First-principles data

LDA run on MnCl2 (space group Cmc21) finished: max. atomic spin moment m_s = 4.763 μB
HSE06 run on trigonal MnMgTeO6 (space group P312), at 6 GPa (remark: not the ground state) finished: max. atomic spin moment m_s = 2.883 μB
HSE06@PBE run on cubic MoRb4S4 (space group P-43m) finished: max. atomic spin moment m_s = 1.349 μB
GGA-PBEsol run on orthorhombic Pd5Mn (space group Amm2), +1.5% [100] uniaxial strain (remark: doubtful: the result may have an error that comes from the set-up or the analysis) finished: max. atomic spin moment m_s = 3.920 μB
rVV10+U run on LaMnSbO6 (space group P312), +1% biaxial strain in the (0001) plane finished: max. atomic spin moment m_s = 2.956 μB, elastic strain energy = 2.130 meV per atom, mean in-plane stress (negative in compression) = 2.477 GPa
GGA-PBEsol run on Mn3TeO8 (space group P2) finished: max. atomic spin moment m_s = 2.894 μB
WC run on hexagonal Fe3N (space group P6_322), 90° magnetic spiral finished: max. atomic spin moment m_s = 1.692 μB, energy referenced to the calculation started from parallel spins = 85.55 meV per Fe atom [observed: Fe3N (P6322): ordered moment 2.2 μB (powder, for Fe, 4.2 K, time-of-flight neutron diffraction)]
r²SCAN run on MnCoAl4O8 (space group F-43m) (remark: not the ground state) finished: max. atomic spin moment m_s = 4.151 μB
r²SCAN run on VGaF3 (space group Pm-3m), +2% biaxial strain in the (001) plane finished: max. atomic spin moment m_s = 2.371 μB, elastic strain energy = 6.254 meV per atom, mean in-plane stress (negative in compression) = 3.433 GPa
r²SCAN run on CuZn2P2O8 (space group P-1), -2.4% biaxial strain in the (100) plane finished: max. atomic spin moment m_s = 0.682 μB, elastic strain energy = 7.087 meV per atom, mean in-plane stress (negative in compression) = -3.980 GPa
r²SCAN run on NaCrSe2 (space group P-3m1), at 4.5 GPa finished: max. atomic spin moment m_s = 3.023 μB, μ_orb of the most magnetic element = 0.005 μB [observed: NaCrSe2 (R-3m) at ambient pressure: ordered moment 2.36 μB (for Cr, powder neutron diffraction)]
GGA-PBEsol run on cubic Ta2FeKO6 (space group Fm-3m) (remark: not the ground state) finished: max. atomic spin moment m_s = 3.276 μB, ν_H = 0.302, longitudinal sound velocity v_l (polycrystalline) = 6.801 km/s, transverse sound velocity v_t of the polycrystalline aggregate = 3.619 km/s, Debye temperature from elastic wave velocities = 519.6 K